First-principles data

Within PBEsol, Mg3Zn3S4Se2 in R3 (1 + 1 superlattice) is found to have a V/N of 22.0 Å³/atom.

Within PBEsol, NaAgIn2Se4 in Pc ((2,2) superlattice) is found to have a V/N of 28.7 Å³/atom.

MnSSe in P2/m was studied in rev-vdW-DF2, where its V/N equals 18.5 Å³/atom.

As measured, AgGaTe2 (I-42d) has a volume of 29.51 Å³/atom (diffraction). AgGaTe2 in P3m1 was studied in LDA, where its V/N equals 29.5 Å³/atom.

Within MACE-MPA-0 (machine-learned potential), Mg2AuAgZnCd in P-6m2 (1 + 1 superlattice) is found to have a V/N of 18.9 Å³/atom.

Within EAM (force field), AgAu in P4/mmm ((1,1) superlattice) is found to have a V/N of 16.8 Å³/atom.

Within rigid-ion Morse (force field), ordered Sr0.5Ca0.5CoO2 in P4/mmm ((2,2) superlattice) (remark: doubtful: it relaxed to a cell whose proportions differ from the given one's by over 8%) is found to have a V/N of 13.1 Å³/atom.

Pb2FeSe2Te in P3m1 was studied in PET-OMat-S (machine-learned potential), where its V/N equals 26.9 Å³/atom.

ordered MgS0.25Se0.25Te0.5 in P4mm was studied in MACE-MPA-0 (machine-learned potential), where its V/N equals 23.9 Å³/atom.

Within PBEsol, PdRuCo8 in P2/c ((2,2) superlattice) is found to have a V/N of 11.2 Å³/atom.

Within PET-OMat-S (machine-learned potential), YRhAs in I4_1md is found to have a V/N of 20.3 Å³/atom.

Within r2SCAN, Th2P2SeS in P21/m (2 + 2 superlattice) is found to have a V/N of 22.6 Å³/atom.

HfTaZr2Nb2N6 in P3m1 ((2,2) superlattice) was studied in PET-OMat-S (machine-learned potential), where its V/N equals 11.5 Å³/atom.

InGaPSb in P3m1 was studied in PET-MAD-S 1.6 (machine-learned potential), where its V/N equals 27.3 Å³/atom.

Experiment gives Pt (Fm-3m) a volume of 15.09 Å³/atom (diffraction). Pt in I4/mmm was studied in EAM (force field), where its V/N equals 15.6 Å³/atom.

Within PBEsol, ordered TaSn0.5Si0.5C2 in P3m1 ((3,3) superlattice) is found to have a V/N of 13.6 Å³/atom.